Computed values

With MACE-MPA-0 (machine-learned potential), we obtain for ScRu3C (space group No. 221) a V/N of 14 Å³/atom.
Calculations on YSbO4 (space group No. 14) with PBEsol yield a V/N of 13 Å³/atom.
Calculations on MgCuInSn (space group No. 156) with HSE06 yield a V/N of 22 Å³/atom.
Calculations on MgLiVO4 (space group Cmcm) (at 2.5 GPa) with HSE06 yield a V/N of 10 Å³/atom. Measurements on MgLiVO4 (Cmcm) at ambient pressure find a volume of 10.80 Å³/atom (293 K, diffraction).
Calculations on CaMg2CdO4 (space group Cmmm) with r2SCAN yield a V/N of 12 Å³/atom.
Calculations on ZrNbVW (space group No. 216) with LDA yield a V/N of 16 Å³/atom.
Calculations on CrPdFe4 (space group No. 216) with HSEsol yield a V/N of 13 Å³/atom.
Calculations on Ga2Al3P3Sb2 (space group No. 160) with SevenNet-l3i5 (machine-learned potential) yield a V/N of 24 Å³/atom.
Calculations on ordered Sn0.5Ge0.5S2 (space group No. 82) ((100) plane strained biaxially by +3%) with HSE06 yield a V/N of 28 Å³/atom.
Calculations on RbGaGeBr2Cl4 (space group No. 5) with r2SCAN yield a V/N of 32 Å³/atom.
Calculations on B4P3N (space group No. 44) ((010) plane strained biaxially by +1%) with LDA yield a V/N of 14 Å³/atom.
Calculations on BaPdCdGa (space group No. 160) with r2SCAN yield a V/N of 27 Å³/atom.
Calculations on Rb3O4F (space group I4/mmm) with r2SCAN yield a V/N of 20 Å³/atom.
Calculations on ordered Ba2Zn0.5Cd0.5 (space group No. 65) ((001) plane strained biaxially by -4.5%) with rev-vdW-DF2 yield a V/N of 42 Å³/atom.
Calculations on monoclinic Cu2GeS3 ([001] axis strained uniaxially by +1.6%) with r2SCAN+D3(BJ) yield a V/N of 18 Å³/atom.
With PBEsol, we obtain for Ba3Lu2O7 (space group No. 139) ((110) plane strained biaxially by +1%) a V/N of 17 Å³/atom.